Calculated properties

monoclinic sodium hydroxide (+0.8% uniaxial strain along [001]) was studied in PBE, where its V/N equals 11.3 Å³/atom. Measurements on unstrained NaOH (P21/m) find a volume of 10.98 Å³/atom (diffraction). A two-dimensional (2D) nanosheet of bismuth(III) selenide (Bi₂Se₃) was studied in r2SCAN, where its valence band maximum below the vacuum level equals 6.22 eV. Ba₃Ti₂O₇ in Fmm2 (+2% biaxial strain in the (001) plane) was studied in PBEsol, where its distance from titanium to the furthest atom in its first coordination sphere equals 2.111 Å and its strain component in the direction normal to (001) equals -0.866 %. Within r2SCAN, Al₂BAs₃ in P3m1 is found to have a V/N of 19.9 Å³/atom.